Relaxed structures from a DFT study of Ag on Mo's site in MoS2 (R3m)

They can include metastable forms and reference structures, such as a clean host or a free molecule. Learned potentials proposed many of the starting structures, and made any amorphous part.

A periodic cell (AgMo31S64, atomic moments summing to 2.4 μB), relaxed in r2SCAN+rVV10:
96
Lattice="-12.7017 0 0 -6.3508 -11 0 -6.3508 -3.6667 12.3898" pbc="T T T"
Mo -15.87 -5.493 -0.001
Mo -12.701 -5.498 0.003
Mo -9.532 -5.491 0
Mo -11.055 -2.775 0.007
Mo -7.917 -2.755 0
Mo -4.783 -2.754 0
Mo -1.645 -2.773 0.007
Ag -12.701 -0.224 0.046
Mo -9.467 -0.031 0.001
Mo -3.236 -0.028 0.001
S -15.902 -9.168 1.535
S -9.504 -9.167 1.536
S -12.702 -3.655 1.547
S -12.702 -9.153 1.556
S -6.353 -9.004 1.586
S -14.287 -6.418 1.559
S -11.117 -6.418 1.56
S -7.946 -6.376 1.554
S -4.756 -6.377 1.552
S -9.494 -3.687 1.566
S -6.35 -3.662 1.568
S -3.206 -3.686 1.565
S -10.946 -0.997 1.626
S -1.755 -0.995 1.626
S -7.898 -0.923 1.563
S -4.803 -0.923 1.564
S -19.053 -10.995 4.637
S -15.875 -10.996 4.642
S -12.702 -10.995 4.641
S -9.529 -10.996 4.642
S -17.465 -8.244 4.64
S -14.291 -8.246 4.64
S -11.112 -8.246 4.64
S -7.939 -8.244 4.64
S -15.878 -5.495 4.642
S -12.702 -5.495 4.64
S -9.526 -5.496 4.642
S -6.351 -5.496 4.643
S -14.291 -2.747 4.642
S -11.113 -2.747 4.642
S -7.938 -2.745 4.644
S -4.764 -2.745 4.644
Mo -19.053 -12.829 6.193
Mo -15.877 -12.829 6.196
Mo -12.702 -12.827 6.198
Mo -9.526 -12.829 6.197
Mo -17.465 -10.078 6.193
Mo -14.289 -10.079 6.195
Mo -11.115 -10.079 6.195
Mo -7.939 -10.078 6.193
Mo -15.878 -7.329 6.195
Mo -12.702 -7.329 6.193
Mo -9.525 -7.33 6.196
Mo -6.351 -7.33 6.195
Mo -14.289 -4.58 6.195
Mo -11.114 -4.58 6.196
Mo -7.939 -4.579 6.197
Mo -4.763 -4.579 6.197
S -19.053 -10.995 7.746
S -14.289 -8.245 7.747
S -11.115 -8.245 7.748
S -15.876 -5.496 7.75
S -12.702 -5.497 7.748
S -9.528 -5.496 7.75
S -15.878 -10.995 7.75
S -12.702 -10.992 7.75
S -9.526 -10.995 7.751
S -17.465 -8.246 7.75
S -7.938 -8.246 7.751
S -6.351 -5.496 7.752
S -14.289 -2.746 7.75
S -11.115 -2.746 7.75
S -7.939 -2.744 7.753
S -4.764 -2.744 7.753
S -22.248 -12.838 10.846
S -19.053 -12.819 10.831
S -15.859 -12.837 10.846
S -12.704 -12.66 10.783
S -20.635 -10.082 10.832
S -17.47 -10.082 10.832
S -14.3 -10.035 10.828
S -11.104 -10.036 10.829
S -15.852 -7.347 10.83
S -12.701 -7.325 10.82
S -9.55 -7.346 10.831
S -17.322 -4.65 10.796
S -14.253 -4.59 10.827
S -11.149 -4.59 10.827
S -8.079 -4.647 10.796
S -19.053 -7.316 10.855
Mo -19.053 -14.655 12.388
Mo -20.644 -11.913 12.388
Mo -17.462 -11.912 12.388
Mo -14.271 -11.851 12.379
Mo -11.137 -11.853 12.378
Mo -12.702 -9.135 12.386

A periodic cell (AgMo31S64, charge -3), relaxed in r2SCAN+rVV10:
96
Lattice="-12.7017 0 0 -6.3508 -11 0 -6.3508 -3.6667 12.3898" pbc="T T T"
Mo -12.702 -10.998 0.004
Mo -14.301 -8.252 0.007
Mo -11.109 -8.251 0.005
Mo -7.93 -8.154 0.007
Mo -4.781 -8.159 0.01
Mo -12.704 -5.494 0.007
Mo -9.515 -5.483 0.004
Mo -6.35 -5.455 0.004
Mo -3.182 -5.487 0.004
Mo -11.046 -2.785 0.01
Mo -7.912 -2.757 0.005
Mo -4.787 -2.756 0.004
Mo -1.649 -2.778 0.009
Mo -9.478 -0.045 0.01
Mo -3.222 -0.038 0.007
Ag -19.02 -10.946 0.058
S -15.912 -9.178 1.541
S -9.497 -9.175 1.539
S -12.702 -3.641 1.543
S -12.703 -9.159 1.558
S -6.359 -8.926 1.642
S -14.291 -6.417 1.56
S -11.114 -6.416 1.559
S -7.946 -6.356 1.568
S -4.755 -6.357 1.568
S -9.49 -3.688 1.57
S -6.347 -3.655 1.578
S -3.204 -3.685 1.567
S -10.936 -1.029 1.641
S -1.751 -1.012 1.632
S -7.899 -0.923 1.566
S -4.797 -0.92 1.562
S -19.052 -10.993 4.627
S -15.874 -10.998 4.635
S -12.7 -10.995 4.637
S -9.527 -10.998 4.635
S -17.464 -8.241 4.636
S -14.291 -8.245 4.638
S -11.11 -8.245 4.638
S -7.938 -8.24 4.637
S -15.877 -5.493 4.636
S -12.7 -5.491 4.638
S -9.524 -5.494 4.637
S -6.35 -5.494 4.644
S -14.292 -2.744 4.635
S -11.109 -2.745 4.637
S -7.938 -2.744 4.644
S -4.762 -2.744 4.643
Mo -19.052 -12.828 6.188
Mo -15.878 -12.826 6.196
Mo -12.702 -12.823 6.198
Mo -9.525 -12.826 6.195
Mo -17.463 -10.077 6.188
Mo -14.289 -10.079 6.194
Mo -11.114 -10.078 6.194
Mo -7.94 -10.077 6.188
Mo -15.878 -7.324 6.194
Mo -12.701 -7.328 6.191
Mo -9.526 -7.324 6.196
Mo -6.35 -7.329 6.195
Mo -17.46 -4.579 6.199
Mo -14.293 -4.577 6.194
Mo -11.11 -4.577 6.195
Mo -7.943 -4.579 6.199
S -19.052 -10.994 7.742
S -14.288 -8.243 7.748
S -11.115 -8.243 7.75
S -12.701 -5.495 7.749
S -15.877 -10.993 7.752
S -12.701 -10.991 7.754
S -9.525 -10.993 7.751
S -17.463 -8.246 7.75
S -7.939 -8.245 7.751
S -15.875 -5.494 7.756
S -9.527 -5.494 7.758
S -6.351 -5.495 7.757
S -14.287 -2.744 7.75
S -11.115 -2.744 7.752
S -7.939 -2.744 7.756
S -4.762 -2.744 7.756
S -19.055 -12.824 10.842
S -12.709 -12.617 10.787
S -20.639 -10.083 10.844
S -17.467 -10.081 10.842
S -14.296 -10.026 10.832
S -11.106 -10.03 10.834
S -15.844 -7.349 10.834
S -12.699 -7.32 10.822
S -9.551 -7.348 10.835
S -17.309 -4.683 10.792
S -8.082 -4.668 10.793
S -14.257 -4.589 10.838
S -11.143 -4.585 10.838
S -22.264 -12.847 10.867
S -15.847 -12.842 10.864
S -19.052 -7.306 10.867

A periodic cell (AgMo31S64, charge +1), relaxed in r2SCAN+rVV10 with forces of up to 0.12 eV/Å left:
96
Lattice="-12.7017 0 0 -6.3508 -11 0 -6.3508 -3.6667 12.3898" pbc="T T T"
Ag -6.344 -10.985 -0.001
Mo -15.871 -5.5 0
Mo -12.704 -5.483 0.005
Mo -9.535 -5.501 0
Mo -7.915 -2.754 0.004
Mo -4.785 -2.754 0.002
Mo -11.053 -2.737 0.027
Mo -1.651 -2.743 0.014
S -15.901 -9.177 1.536
S -9.501 -9.172 1.531
S -7.947 -6.388 1.546
S -12.703 -9.153 1.558
S -6.346 -8.981 1.62
S -14.287 -6.416 1.561
S -11.122 -6.418 1.561
S -4.755 -6.38 1.556
S -9.494 -3.696 1.56
S -6.351 -3.663 1.573
S -3.204 -3.69 1.56
S -12.703 -3.638 1.554
S -7.905 -0.918 1.558
S -4.798 -0.916 1.555
S -10.929 -1.024 1.659
S -1.773 -1.016 1.652
S -19.053 -10.996 4.642
S -15.875 -10.996 4.647
S -12.702 -10.996 4.643
S -9.528 -10.996 4.647
S -17.463 -8.245 4.647
S -14.291 -8.246 4.646
S -11.113 -8.246 4.646
S -7.939 -8.245 4.647
S -15.877 -5.495 4.643
S -12.702 -5.494 4.645
S -9.526 -5.496 4.643
S -6.351 -5.497 4.645
S -14.29 -2.748 4.647
S -11.112 -2.748 4.646
S -7.939 -2.746 4.645
S -4.762 -2.746 4.645
Mo -19.053 -12.831 6.198
Mo -15.877 -12.83 6.2
Mo -12.702 -12.829 6.199
Mo -9.527 -12.83 6.199
Mo -17.465 -10.08 6.198
Mo -14.291 -10.079 6.198
Mo -11.115 -10.079 6.199
Mo -7.94 -10.08 6.198
Mo -15.878 -7.327 6.199
Mo -12.703 -7.328 6.198
Mo -9.527 -7.327 6.199
Mo -6.351 -7.328 6.199
Mo -14.291 -4.579 6.199
Mo -11.114 -4.579 6.199
Mo -7.939 -4.58 6.199
Mo -4.764 -4.58 6.199
S -12.703 -10.994 7.749
S -19.053 -10.997 7.75
S -15.878 -10.996 7.755
S -9.526 -10.996 7.754
S -17.465 -8.247 7.754
S -14.29 -8.246 7.752
S -11.114 -8.246 7.752
S -7.939 -8.247 7.754
S -15.876 -5.497 7.752
S -12.702 -5.496 7.753
S -9.528 -5.497 7.752
S -6.351 -5.496 7.755
S -14.289 -2.747 7.755
S -11.115 -2.747 7.755
S -7.938 -2.747 7.754
S -4.764 -2.747 7.754
S -12.703 -12.62 10.735
S -22.249 -12.841 10.847
S -19.054 -12.819 10.83
S -15.86 -12.84 10.842
S -20.633 -10.077 10.832
S -17.476 -10.078 10.832
S -14.302 -10.038 10.835
S -11.104 -10.042 10.832
S -9.547 -7.35 10.839
S -15.86 -7.347 10.847
S -12.702 -7.327 10.821
S -17.308 -4.661 10.777
S -8.098 -4.671 10.767
S -14.252 -4.589 10.835
S -11.148 -4.586 10.835
S -19.049 -7.293 10.867
Mo -19.054 -14.652 12.388
Mo -20.649 -11.913 12.388
Mo -17.46 -11.914 12.387
Mo -14.253 -11.87 12.369
Mo -11.146 -11.86 12.385
Mo -12.7 -9.136 12.388
Mo -15.848 -3.714 12.383
Mo -9.552 -3.712 12.386

A periodic cell (AgMo31S64, charge +1), relaxed in r2SCAN+rVV10 with forces of up to 0.13 eV/Å left:
96
Lattice="-12.7017 0 0 -6.3508 -11 0 -6.3508 -3.6667 12.3898" pbc="T T T"
Mo -15.873 -5.498 0
Mo -12.704 -5.489 0.03
Mo -7.917 -2.757 0.015
Mo -4.784 -2.758 0.014
Mo -11.033 -2.762 0.099
Mo -1.673 -2.763 0.103
Ag -12.702 -0.315 0.174
S -15.909 -9.163 1.512
S -9.498 -9.16 1.514
S -6.351 -9.112 1.491
S -7.933 -6.418 1.528
S -4.772 -6.419 1.534
S -12.704 -9.146 1.552
S -14.296 -6.427 1.566
S -11.111 -6.426 1.564
S -12.7 -3.671 1.616
S -9.457 -3.727 1.592
S -6.351 -3.68 1.573
S -3.246 -3.728 1.595
S -7.904 -0.916 1.572
S -4.795 -0.914 1.57
S -10.869 -1.063 1.733
S -1.829 -1.061 1.736
S -19.052 -10.974 4.649
S -15.872 -10.972 4.659
S -12.702 -10.973 4.658
S -9.532 -10.972 4.658
S -17.465 -8.227 4.654
S -14.292 -8.227 4.657
S -11.112 -8.226 4.658
S -7.938 -8.227 4.654
S -15.88 -5.48 4.655
S -12.701 -5.478 4.653
S -9.524 -5.479 4.655
S -6.351 -5.478 4.653
S -14.294 -2.73 4.653
S -11.11 -2.732 4.654
S -7.937 -2.723 4.655
S -4.765 -2.724 4.654
Mo -19.054 -12.812 6.2
Mo -15.876 -12.81 6.208
Mo -12.703 -12.807 6.211
Mo -9.529 -12.81 6.207
Mo -17.467 -10.06 6.208
Mo -14.29 -10.056 6.213
Mo -11.115 -10.057 6.212
Mo -7.939 -10.06 6.207
Mo -15.882 -7.309 6.211
Mo -12.703 -7.307 6.208
Mo -9.523 -7.309 6.211
Mo -6.351 -7.311 6.207
Mo -14.292 -4.56 6.206
Mo -11.113 -4.561 6.208
Mo -7.938 -4.56 6.207
Mo -4.766 -4.559 6.206
S -19.054 -10.982 7.756
S -15.88 -10.977 7.765
S -12.702 -10.974 7.763
S -9.525 -10.977 7.764
S -17.468 -8.228 7.764
S -14.291 -8.222 7.764
S -11.114 -8.222 7.762
S -7.936 -8.229 7.763
S -15.879 -5.473 7.764
S -12.703 -5.473 7.758
S -9.524 -5.473 7.765
S -6.351 -5.478 7.761
S -14.288 -2.728 7.758
S -11.117 -2.727 7.758
S -7.939 -2.727 7.762
S -4.763 -2.727 7.762
S -12.701 -12.659 10.72
S -22.226 -12.838 10.812
S -19.054 -12.818 10.825
S -15.882 -12.834 10.812
S -20.622 -10.06 10.837
S -17.485 -10.062 10.837
S -14.305 -10.027 10.806
S -11.094 -10.021 10.807
S -12.701 -7.318 10.825
S -14.247 -4.597 10.836
S -11.154 -4.594 10.836
S -19.053 -7.271 10.935
S -15.877 -7.325 10.857
S -9.526 -7.322 10.854
S -17.38 -4.593 10.904
S -8.015 -4.587 10.906
Mo -14.274 -11.869 12.317
Mo -11.133 -11.864 12.314
Mo -19.053 -14.649 12.388
Mo -20.645 -11.907 12.378
Mo -17.464 -11.908 12.378
Mo -15.879 -9.167 12.387
Mo -12.701 -9.146 12.371
Mo -15.804 -3.68 12.38
Mo -9.597 -3.674 12.377

A periodic cell (AgMo31S64, charge -2, atomic moments summing to 2.5 μB), relaxed in r2SCAN+rVV10:
96
Lattice="-12.7017 0 0 -6.3508 -11 0 -6.3508 -3.6667 12.3898" pbc="T T T"
Mo -14.295 -8.249 -0.001
Mo -11.109 -8.25 0
Mo -7.922 -8.178 0.003
Mo -4.776 -8.176 0.006
Mo -11.048 -2.767 0.003
Mo -1.655 -2.771 0.006
Mo -9.475 -0.042 0.008
Mo -3.228 -0.044 0.008
Ag -19.058 -10.995 0.34
S -15.897 -9.173 1.538
S -9.506 -9.172 1.536
S -11.116 -6.414 1.55
S -12.7 -3.643 1.536
S -12.702 -9.162 1.551
S -14.289 -6.413 1.55
S -7.946 -6.367 1.556
S -4.757 -6.366 1.558
S -9.492 -3.691 1.556
S -6.352 -3.662 1.562
S -3.211 -3.692 1.558
S -7.897 -0.93 1.56
S -4.806 -0.93 1.56
S -6.35 -8.93 1.665
S -10.912 -1.032 1.669
S -1.792 -1.035 1.674
S -19.052 -10.997 4.636
S -15.873 -10.998 4.645
S -12.701 -10.997 4.642
S -9.529 -10.998 4.645
S -17.462 -8.244 4.646
S -14.29 -8.248 4.643
S -11.112 -8.248 4.643
S -7.94 -8.244 4.646
S -15.877 -5.497 4.642
S -12.701 -5.496 4.644
S -9.526 -5.498 4.642
S -6.351 -5.497 4.647
S -14.291 -2.751 4.645
S -11.112 -2.751 4.645
S -7.938 -2.748 4.647
S -4.763 -2.748 4.646
Mo -19.053 -12.83 6.196
Mo -15.876 -12.831 6.2
Mo -12.702 -12.828 6.201
Mo -9.528 -12.832 6.2
Mo -17.465 -10.081 6.196
Mo -14.288 -10.081 6.2
Mo -11.116 -10.081 6.2
Mo -7.94 -10.081 6.197
Mo -15.876 -7.327 6.2
Mo -12.701 -7.331 6.198
Mo -9.527 -7.327 6.201
Mo -6.351 -7.329 6.2
Mo -17.463 -4.581 6.202
Mo -14.292 -4.582 6.2
Mo -11.112 -4.582 6.2
Mo -7.941 -4.581 6.202
S -19.053 -10.997 7.752
S -15.877 -10.997 7.757
S -12.702 -10.997 7.758
S -9.526 -10.998 7.757
S -17.464 -8.248 7.756
S -14.288 -8.247 7.755
S -11.115 -8.247 7.755
S -7.939 -8.248 7.757
S -15.877 -5.497 7.759
S -12.701 -5.499 7.755
S -9.526 -5.497 7.759
S -6.351 -5.496 7.762
S -14.289 -2.748 7.757
S -11.114 -2.748 7.757
S -7.937 -2.748 7.761
S -4.765 -2.748 7.761
S -19.052 -12.828 10.837
S -12.701 -12.695 10.801
S -20.637 -10.082 10.834
S -17.469 -10.084 10.832
S -14.292 -10.051 10.828
S -11.111 -10.051 10.827
S -15.854 -7.346 10.827
S -12.703 -7.327 10.815
S -9.548 -7.345 10.826
S -17.354 -4.644 10.807
S -14.265 -4.589 10.829
S -11.138 -4.589 10.829
S -8.048 -4.644 10.807
S -22.257 -12.848 10.863
S -15.847 -12.848 10.864
S -19.052 -7.296 10.861
Mo -19.053 -9.159 12.388
Mo -15.871 -9.158 12.383
Mo -9.532 -9.16 12.385
Mo -12.701 -9.134 12.383
Mo -14.269 -6.424 12.383
Mo -11.136 -6.426 12.384
Mo -12.703 -3.671 12.387

The host's own cell (MoS2), relaxed in HSE06 with the lattice held:
3
Lattice="-3.1754 0 0 1.5877 -2.75 0 -1.5877 0.9167 6.1949" pbc="T T T"
Mo 0 0 0
S -1.588 -0.917 1.535
S -3.175 0 4.66

A periodic cell (AgMo15S32, charge +2, net moment 1 μB), relaxed in HSE06 with forces of up to 0.10 eV/Å left:
48
Lattice="6.3508 -3.6667 -6.1949 0 7.3333 -6.1949 6.3508 3.6667 6.1949" pbc="T T T"
S 6.351 -1.644 -7.78
S 3.212 3.633 -7.762
S 9.49 3.634 -7.761
S 6.351 3.665 -7.765
S 1.783 6.316 -7.84
S 10.926 6.32 -7.83
S 4.752 0.956 -7.736
S 7.951 0.958 -7.738
Mo 4.79 -0.853 -6.184
Mo 7.914 -0.852 -6.19
Mo 6.351 1.866 -6.205
Mo 1.649 4.568 -6.238
Mo 4.785 4.579 -6.219
Mo 7.917 4.579 -6.218
Mo 11.054 4.57 -6.237
Mo 3.24 7.29 -6.226
Mo 9.464 7.289 -6.218
S 4.746 0.974 -4.664
S 7.957 0.972 -4.666
S 3.196 3.656 -4.68
S 6.351 3.678 -4.663
S 9.507 3.655 -4.679
S 10.973 6.345 -4.656
S 1.722 6.35 -4.668
S 4.802 6.402 -4.665
S 7.896 6.401 -4.663
S 6.353 -1.627 -4.604
S 4.817 -0.927 -1.575
S 7.888 -0.927 -1.572
S 6.353 1.847 -1.556
S 4.77 4.573 -1.558
S 7.932 4.572 -1.556
S 6.351 7.33 -1.561
S 3.155 1.835 -1.536
S 9.549 1.833 -1.53
Ag 6.361 10.858 -0.197
Mo 6.351 0.014 -0.018
Mo 4.762 2.749 -0.012
Mo 7.942 2.749 -0.009
Mo 3.191 5.5 -0.014
Mo 6.352 5.497 -0.022
Mo 9.512 5.5 -0.013
S 3.159 1.819 1.51
S 6.351 1.841 1.531
S 9.544 1.819 1.516
S 4.777 4.579 1.53
S 7.925 4.58 1.531
S 6.351 7.357 1.487

A periodic cell (AgMo15S32, charge +1), relaxed in HSE06:
48
Lattice="6.3508 -3.6667 -6.1949 0 7.3333 -6.1949 6.3508 3.6667 6.1949" pbc="T T T"
S 6.35 -1.566 -7.848
S 6.351 3.667 -7.757
S 1.808 6.294 -7.826
S 10.895 6.296 -7.826
S 4.746 0.971 -7.741
S 7.955 0.971 -7.742
S 3.203 3.634 -7.73
S 9.499 3.635 -7.731
S 4.817 6.4 -7.747
S 7.885 6.401 -7.747
Mo 4.791 -0.857 -6.21
Mo 7.912 -0.857 -6.211
Mo 6.351 1.864 -6.204
Mo 1.653 4.584 -6.188
Mo 4.792 4.57 -6.199
Mo 7.911 4.57 -6.2
Mo 11.05 4.584 -6.189
Mo 3.228 7.278 -6.209
Mo 9.475 7.278 -6.211
S 6.352 -1.675 -4.655
S 4.755 0.952 -4.667
S 7.949 0.952 -4.668
S 3.209 3.635 -4.661
S 9.494 3.635 -4.662
S 4.803 6.404 -4.657
S 7.901 6.404 -4.657
S 6.352 3.666 -4.647
S 1.771 6.317 -4.607
S 10.933 6.316 -4.608
S 3.163 1.827 -1.532
S 6.351 1.841 -1.545
S 9.538 1.828 -1.532
S 4.776 4.579 -1.54
S 7.926 4.579 -1.539
S 6.351 7.354 -1.517
Mo 6.351 0.01 -0.008
Mo 4.762 2.747 -0.003
Mo 7.941 2.747 -0.002
Mo 3.187 5.493 -0.002
Mo 6.351 5.504 0.004
Mo 9.516 5.493 -0.001
S 3.144 1.814 1.507
S 6.351 1.837 1.539
S 9.558 1.814 1.507
S 4.774 4.574 1.546
S 7.929 4.574 1.546
S 6.351 7.369 1.523
Ag 6.353 3.674 5.82

A periodic cell (AgMo15S32, net moment 3 μB), relaxed in HSE06:
48
Lattice="6.3508 -3.6667 -6.1949 0 7.3333 -6.1949 6.3508 3.6667 6.1949" pbc="T T T"
S 6.35 -1.628 -7.761
S 1.742 6.331 -7.757
S 10.964 6.334 -7.757
S 4.752 0.982 -7.724
S 7.95 0.982 -7.724
S 3.204 3.652 -7.724
S 6.352 3.68 -7.734
S 9.5 3.653 -7.724
S 4.803 6.406 -7.727
S 7.9 6.407 -7.727
Mo 4.788 -0.828 -6.192
Mo 7.913 -0.829 -6.193
Mo 3.173 1.845 -6.177
Mo 9.531 1.845 -6.178
Mo 6.352 1.874 -6.182
Mo 1.653 4.537 -6.169
Mo 11.053 4.539 -6.17
Mo 4.787 4.579 -6.18
Mo 7.918 4.58 -6.181
Mo 3.24 7.289 -6.18
Mo 9.465 7.292 -6.181
S 6.352 -1.654 -4.634
S 4.758 0.971 -4.639
S 7.947 0.971 -4.64
S 3.216 3.646 -4.624
S 9.49 3.647 -4.626
S 6.353 3.678 -4.63
S 1.768 6.32 -4.573
S 10.938 6.322 -4.574
S 4.808 6.405 -4.632
S 7.897 6.405 -4.632
S 3.15 1.824 -1.505
S 6.351 1.845 -1.52
S 9.551 1.826 -1.505
S 4.769 4.583 -1.518
S 7.934 4.584 -1.517
S 6.352 7.343 -1.496
Mo 6.352 0.007 0.014
Mo 4.756 2.75 0.015
Mo 7.947 2.751 0.015
Mo 6.352 5.496 0.024
Ag 6.357 10.787 0.057
S 3.144 1.827 1.525
S 9.558 1.828 1.526
S 6.352 7.341 1.544
S 6.351 1.844 1.551
S 4.765 4.578 1.557
S 7.938 4.579 1.558

A periodic cell (AgMo15S32, charge -1, net moment 4 μB), relaxed in HSE06:
48
Lattice="6.3508 -3.6667 -6.1949 0 7.3333 -6.1949 6.3508 3.6667 6.1949" pbc="T T T"
S 6.351 -1.653 -7.778
S 4.756 0.969 -7.731
S 7.947 0.969 -7.731
S 3.2 3.661 -7.724
S 6.351 3.674 -7.736
S 9.502 3.661 -7.725
S 1.718 6.363 -7.734
S 4.802 6.403 -7.734
S 7.901 6.403 -7.734
S 10.987 6.365 -7.733
Mo 4.773 -0.84 -6.2
Mo 7.931 -0.84 -6.2
Mo 3.179 1.845 -6.184
Mo 9.526 1.845 -6.185
Mo 6.352 1.861 -6.191
Mo 1.659 4.544 -6.163
Mo 11.045 4.545 -6.163
Mo 4.788 4.579 -6.184
Mo 7.916 4.579 -6.184
Mo 3.266 7.302 -6.174
Mo 6.352 7.334 -6.185
Mo 9.439 7.302 -6.174
S 6.352 -1.684 -4.64
S 4.762 0.958 -4.649
S 7.942 0.958 -4.649
S 3.221 3.643 -4.628
S 9.483 3.643 -4.628
S 6.352 3.667 -4.639
S 1.781 6.328 -4.555
S 10.924 6.328 -4.556
S 4.816 6.4 -4.627
S 7.888 6.4 -4.627
S 3.158 1.831 -1.507
S 6.351 1.84 -1.525
S 9.544 1.831 -1.507
S 4.77 4.589 -1.521
S 7.933 4.589 -1.521
S 6.351 7.359 -1.488
Mo 4.764 2.754 0.011
Mo 7.94 2.754 0.011
Mo 6.352 5.505 0.02
Ag 6.357 10.757 0.118
S 3.152 1.841 1.523
S 6.352 1.84 1.547
S 9.552 1.841 1.523
S 6.352 7.347 1.542
S 4.764 4.584 1.55
S 7.939 4.584 1.551

A periodic cell (AgMo15S32, charge -2, net moment 3 μB), relaxed in HSE06 with forces of up to 0.14 eV/Å left:
48
Lattice="6.3508 -3.6667 -6.1949 0 7.3333 -6.1949 6.3508 3.6667 6.1949" pbc="T T T"
S 6.347 -1.597 -7.795
S 3.205 3.653 -7.754
S 1.7 6.318 -7.763
S 4.764 0.98 -7.747
S 7.95 0.983 -7.744
S 6.357 3.683 -7.749
S 9.514 3.656 -7.744
S 4.799 6.407 -7.743
S 7.923 6.407 -7.737
S 11.039 6.354 -7.736
Mo 4.761 -0.798 -6.191
Mo 7.947 -0.802 -6.194
Mo 3.191 1.855 -6.198
Mo 6.356 1.875 -6.201
Mo 9.525 1.852 -6.198
Mo 4.784 4.58 -6.201
Mo 7.931 4.58 -6.2
Mo 3.253 7.284 -6.192
Mo 6.358 7.33 -6.195
Mo 9.499 7.272 -6.193
S 6.358 3.684 -4.655
S 9.51 3.654 -4.652
S 7.92 6.4 -4.653
S 6.348 -1.585 -4.587
S 4.765 0.988 -4.646
S 7.95 0.989 -4.649
S 3.206 3.655 -4.644
S 1.705 6.32 -4.623
S 11.029 6.339 -4.644
S 4.804 6.399 -4.646
S 3.159 1.829 -1.508
S 6.361 1.833 -1.532
S 9.565 1.814 -1.507
S 4.766 4.571 -1.533
S 7.951 4.57 -1.531
S 6.351 7.31 -1.53
Ag 0.283 0.226 -0.01
Mo 4.769 2.741 0.003
Mo 7.953 2.738 0.003
Mo 6.356 5.479 0.001
Mo 7.979 8.147 -0.005
Mo 4.745 8.182 -0.001
S 3.158 1.829 1.513
S 6.361 1.831 1.537
S 9.566 1.812 1.512
S 4.764 4.573 1.536
S 7.953 4.572 1.535
S 6.353 7.316 1.52

A periodic cell (AgMo15S32, charge -3), relaxed in HSE06 with forces of up to 0.11 eV/Å left:
48
Lattice="6.3508 -3.6667 -6.1949 0 7.3333 -6.1949 6.3508 3.6667 6.1949" pbc="T T T"
S 6.314 -1.558 -7.782
S 4.771 1.002 -7.759
S 3.241 3.631 -7.754
S 6.373 3.689 -7.759
S 1.783 6.237 -7.787
S 11.015 6.338 -7.761
S 7.952 0.983 -7.741
S 9.518 3.657 -7.738
S 4.809 6.408 -7.73
S 7.932 6.42 -7.733
Mo 4.742 -0.776 -6.197
Mo 7.89 -0.815 -6.194
Mo 3.212 1.85 -6.2
Mo 9.526 1.848 -6.197
Mo 6.362 1.886 -6.202
Mo 1.69 4.481 -6.193
Mo 11.079 4.547 -6.197
Mo 4.807 4.569 -6.201
Mo 7.934 4.583 -6.202
Mo 3.218 7.246 -6.193
Mo 9.5 7.314 -6.2
S 7.95 0.99 -4.652
S 9.512 3.656 -4.656
S 4.816 6.403 -4.658
S 7.934 6.417 -4.663
S 6.313 -1.531 -4.584
S 4.772 1.005 -4.641
S 3.25 3.625 -4.64
S 6.375 3.69 -4.648
S 1.795 6.233 -4.59
S 11.01 6.339 -4.633
S 3.116 1.804 -1.504
S 6.343 1.836 -1.531
S 9.55 1.832 -1.518
S 4.765 4.569 -1.53
S 7.944 4.584 -1.53
S 6.36 7.338 -1.513
Mo 6.364 0.001 -0.002
Ag 0.239 0.168 0.02
Mo 4.741 2.729 0.001
Mo 7.94 2.745 -0.001
Mo 6.351 5.488 0.003
S 3.118 1.805 1.505
S 6.345 1.836 1.532
S 9.553 1.828 1.507
S 4.762 4.566 1.536
S 7.949 4.58 1.533
S 6.358 7.344 1.51

A periodic cell (AgMo15S32, charge -2, net moment 1 μB), relaxed in HSE06 with forces of up to 0.19 eV/Å left:
48
Lattice="6.3508 -3.6667 -6.1949 0 7.3333 -6.1949 6.3508 3.6667 6.1949" pbc="T T T"
S 6.336 -1.558 -7.79
S 3.231 3.627 -7.753
S 6.373 3.685 -7.753
S 1.784 6.265 -7.789
S 11.034 6.372 -7.751
S 4.763 0.985 -7.742
S 7.953 0.982 -7.729
S 9.521 3.658 -7.741
S 4.813 6.406 -7.731
S 7.934 6.42 -7.73
Mo 4.755 -0.798 -6.181
Mo 7.877 -0.819 -6.185
Mo 3.192 1.843 -6.198
Mo 6.359 1.884 -6.197
Mo 9.53 1.851 -6.195
Mo 1.666 4.493 -6.201
Mo 4.804 4.57 -6.2
Mo 7.939 4.585 -6.2
Mo 11.089 4.551 -6.201
Mo 3.219 7.228 -6.185
Mo 9.508 7.297 -6.192
S 7.954 0.995 -4.652
S 9.521 3.661 -4.654
S 7.932 6.411 -4.654
S 4.758 1.003 -4.642
S 3.23 3.628 -4.647
S 6.373 3.688 -4.648
S 1.804 6.253 -4.58
S 4.824 6.395 -4.65
S 11.034 6.364 -4.638
S 6.33 -1.502 -4.535
S 3.116 1.805 -1.493
S 6.341 1.835 -1.528
S 9.553 1.832 -1.508
S 4.761 4.562 -1.529
S 7.936 4.569 -1.532
S 6.361 7.324 -1.525
Mo 6.364 0.002 0.004
Mo 4.743 2.732 0.009
Mo 7.939 2.742 0.007
Mo 6.35 5.484 0.002
Ag 0.246 0.189 0.063
S 3.12 1.806 1.514
S 6.342 1.835 1.544
S 9.552 1.828 1.522
S 4.761 4.568 1.539
S 7.938 4.575 1.54
S 6.363 7.333 1.511
